LiNbO3-type ZnSnO3: calculated and measured properties

Lattice constant a
- calculated, r2SCAN meta-GGA: 5.27 Å
- calculated, DFT (PBE): 5.339 Å
- calculated, DFT (PBEsol): 5.286 Å
- calculated, HSE06 hybrid DFT: 5.274 Å
- experiment: 5.262 Å (powder)

Band gap
- calculated, r2SCANh: 3.00 eV
- calculated, HSEsol: 3.30 eV
- calculated, DFT-LDA: 1.38 eV
- calculated, BLYP: 0.92 eV
- calculated, Hartree-Fock: 12.18 eV
- calculated, DFT (PBE): 1.10 eV
- calculated, PBE0: 3.83 eV
- calculated, mBJ: 2.65 eV
- calculated, PBEsol+U: 1.46 eV
- calculated, DFT (PBEsol): 1.25 eV
- calculated, PBE0@PBE: 3.78 eV
- calculated, r2SCAN meta-GGA: 2.00 eV
- calculated, SCAN: 1.78 eV
- calculated, evGW@r2SCAN: 3.87 eV
- experiment: 3.4 eV

Lattice constant c
- calculated, DFT (PBEsol): 14.02 Å
- calculated, r2SCAN meta-GGA: 14.02 Å
- calculated, HSE06 hybrid DFT: 14.04 Å
- calculated, DFT (PBE): 14.2 Å
- experiment: 14.003 Å (powder)